DFT results

Crystal	Symmetry	Case	Method	Remark	Result	measured
gallium aluminum nitride (GaAl₅N₆)	Cm	neutral gallium on the aluminum site (Ga_Al) (site 2 of 5), supercell size: 36 atoms, reference: pure elements	SevenNet-l3i5+D3(BJ) (machine-learned potential)	-	formation energy 1.91 eV	-
baddeleyite TiO₂	-	-	r2SCAN	-	volume per atom 9.7 Å3/atom	volume = 8.68 Å³/atom (diffraction)
GaAlN2	P-4m2	(100) surface, 14.1 Å film	PBE0@PBE	-	electron affinity 2.88 eV	-
(101̄0)-oriented wurtzite ZnSe surface	-	slab thickness = 6.9 Å	HSEsol	-	VBM depth below vacuum 6.33 eV	ZnSe (F-43m): ionisation energy = 6.82 eV (vacuum-cleaved surface)
Al4BSbAs4	Imm2	-	PBE+D4	doubtful: it includes the strain energy of another functional's geometry	mixing energy relative to Al₄BSb₅ and Al₄BAs₅ in the Imm2 structure -26.08 meV atom⁻¹	-
TaNbC2	R-3m	(11-20) surface, 4.7 Å film	SevenNet-l3i5 (machine-learned potential)	-	surface energy σ 2.85 J/m²	-
RhAsSe3	C2/m	-	rev-vdW-DF2	-	density of states N(E) averaged over approximately EF ± 0.4 eV 0.175 states/eV per atom	-
(001)-oriented NbPS surface	Immm	slab thickness = 6.0 Å	PBEsol	-	surface energy σ 1.57 J/m²	-
cesium erbium selenide (CsErSe₄)	P4/nbm	-	PBEsol	not the ground state	a 6.134 Å; c-axis lattice parameter 8.989 Å; density ρ 6.050 g/cm3; mean nearest-neighbour distance 2.699 Å; average distance between each Se atom and its closest neighbour 2.403 Å	-
ordered SnS₁.₅Te₀.₅	Ima2	-	LAK	-	density of states N(E) averaged over approximately EF ± 0.4 eV 0.105 states/eV per atom	-
ordered Rb₀.₅Na₀.₅	Pm3̄m	-	PBEsol	-	volume per atom 58.6 Å3/atom	-
3R-GaSe	-	-	r2SCAN+D3(BJ)	-	a 3.754 Å; c-axis lattice parameter 24.04 Å	a = 3.755, c = 23.92 Å (γ)
(101̄0)-oriented NiAs-type MgTe surface	P6₃/mmc	slab thickness = 10.9 Å	SevenNet-l3i5 (machine-learned potential)	-	surface energy σ 0.30 J/m²	-
HfSTe	P3m1	sheet, number of layers: 2	rev-vdW-DF2	-	cleaving energy 0.40 J/m²	-
NbBiNaKO₆	F4̄3m	-	PW91	doubtful	harmonic average of the effective mass of holes over crystal directions 1.502 mₑ	-
intermetallic SrAl₄	I4/mmm	-	PBEsol	-	density of states N(E) averaged over approximately EF ± 0.2 eV 0.256 states/eV per atom	-